First-principles data

According to PBE+D4+U, ZnO [F-43m] (+2% biaxial strain in the (111) plane) has a volume per atom of 11.2 Å³/atom. Measurements on unstrained ZnO (P63mc) find a volume of 11.90 Å³/atom (293 K, diffraction).
According to DFT (LDA), zinc blende boron nitride (uniaxial strain ε = +2.4% along [110]) has a volume per atom of 5.9 Å³/atom. As measured, unstrained BN (F-43m) has a volume of 5.91 Å³/atom (diffraction).
According to PET-MAD-S 1.6 (machine-learned potential), Nb2WCN2 [No. 156] has a volume per atom of 10.8 Å³/atom.
According to DFT (PBE), LuRh3B [Pm-3m] has a volume per atom of 14.6 Å³/atom. In the lab, LuRh3B (Pm-3m) shows a volume of 13.99 Å³/atom (diffraction).
At the PET-OMat-S (machine-learned potential) level, Hf2VCN2 [P3m1] shows a volume per atom of 11.0 Å³/atom.
At the DFT (PBEsol) level, L12 Pt3Sn [No. 221] shows a volume per atom of 16.1 Å³/atom. Measurements on it find a volume of 16.00 Å³/atom (diffraction).
At the PET-OMat-S (machine-learned potential) level, marcasite iron ditelluride [No. 58] shows a volume per atom of 21.3 Å³/atom. As measured, FeTe2 (Pnnm) has a volume of 21.44 Å³/atom (diffraction).
At the DFT (PBE) level, zinc blende beryllium sulfide [No. 216] shows a volume per atom of 14.5 Å³/atom.
At the PBEsol+D3(BJ) level, ZB indium phosphide (pressurized to 4 GPa) shows a volume per atom of 23.8 Å³/atom. When InP (F-43m) at ambient pressure is measured, the volume is 25.41 Å³/atom (diffraction).
At the PET-OMat-S (machine-learned potential) level, MgCNi3 [No. 221] (-2.4% isotropic strain within the (001) plane) shows a volume per atom of 10.7 Å³/atom.
According to DFT (PBEsol), BaMg2Sb2 [No. 164] (-0.8% isotropic strain within the (0001) plane) has a volume per atom of 31.3 Å³/atom. In the lab, unstrained BaMg2Sb2 (P-3m1) shows a volume of 31.92 Å³/atom (diffraction).
According to vdW-DF, B1 zirconium nitride has a volume per atom of 12.5 Å³/atom. Measurements on it find a volume of 11.99 Å³/atom (diffraction).
According to DFT (r2SCAN), HfZr2C3 [No. 139] has a volume per atom of 12.9 Å³/atom.
At the DFT (PBE) level, rock-salt ScSb [Fm-3m] shows a volume per atom of 25.4 Å³/atom. In the lab, it shows a volume of 25.14 Å³/atom (diffraction).
At the PET-MAD-S 1.6 (machine-learned potential) level, rutile germania [No. 136] (pressurized to 6 GPa) shows a volume per atom of 9.1 Å³/atom. As measured, GeO2 (P42/mnm) at ambient pressure has a volume of 9.26 Å³/atom (diffraction).
At the EAM (force field) level, hcp Mg [P63/mmc] shows a volume per atom of 23.1 Å³/atom. Measurements on it find a volume of 23.24 Å³/atom (diffraction).
According to DFT (LDA), delafossite CuAlO2 [R-3m] has a volume per atom of 9.6 Å³/atom. When CuAlO2 (R-3m) is measured, the volume is 10.04 Å³/atom (diffraction).
According to DFT (r2SCAN), half-Heusler ScNiSb [F-43m] has a volume per atom of 18.7 Å³/atom.
At the PBE+D3 level, In2GaN3 [No. 164] shows a volume per atom of 11.7 Å³/atom.
At the MACE-MPA-0 (machine-learned potential) level, TiMo [Pm-3m] shows a volume per atom of 15.9 Å³/atom.
At the MACE-MPA-0 (machine-learned potential) level, A15 Mo3Al [Pm-3n] (at 6 GPa) shows a volume per atom of 15.0 Å³/atom.
According to vdW-DF-cx, B1 barium sulfide (-0.8% isotropic strain within the (110) plane) has a volume per atom of 32.0 Å³/atom. Experiment gives unstrained BaS (Fm-3m) a volume of 32.58 Å³/atom (diffraction).
According to DFT (PBEsol), alpha-boron [No. 166] (-0.8% isotropic strain within the (10-10) plane) has a volume per atom of 7.1 Å³/atom. When unstrained B (R-3m) is measured, the volume is 7.32 Å³/atom (diffraction).
According to DFT (PBEsol), RuRh [No. 166] has a volume per atom of 13.4 Å³/atom.
According to rSCAN, LiRhGa2 [No. 225] has a volume per atom of 13.5 Å³/atom. In experiments on LiRhGa2 (Fm-3m), the volume is 13.55 Å³/atom (diffraction).
At the vdW-DF-cx level, AgPt [No. 123] shows a volume per atom of 16.0 Å³/atom.
According to PET-MAD-S 1.6 (machine-learned potential), α-tantalum hemicarbide (-3.6% isotropic strain within the (0001) plane) has a volume per atom of 13.2 Å³/atom. Measurements on unstrained Ta2C (P-3m1) find a volume of 13.77 Å³/atom (293 K, diffraction).
According to PET-MAD-S 1.6 (machine-learned potential), famatinite Cu3SbS4 (pressurized to 8 GPa) has a volume per atom of 17.8 Å³/atom. Experimentally, Cu3SbS4 (I-42m) at ambient pressure has a volume of 19.49 Å³/atom (diffraction).
At the DFT (PBEsol) level, YTlTe2 [R-3m] shows a volume per atom of 33.0 Å³/atom.
At the DFT (PBEsol) level, MgZn2S2Se [I-4m2] shows a volume per atom of 21.4 Å³/atom.
At the PET-OMat-S (machine-learned potential) level, zinc-blende ZnSe [F-43m] (-1% uniaxial strain along [001]) shows a volume per atom of 23.6 Å³/atom. Experimentally, unstrained ZnSe (F-43m) has a volume of 22.76 Å³/atom (diffraction).
At the DFT (r2SCAN) level, SrAl4 [No. 139] shows a volume per atom of 22.2 Å³/atom.